First-principles data

Crystal & Space group & Theory & Volume [Å³ per atom] & measured \\
\hline
HgCs$_{2}$Cl$_{4}$ & No. 62 & optB88-vdW & 34.9 & volume = 35.38 Å³/atom (diffraction) \\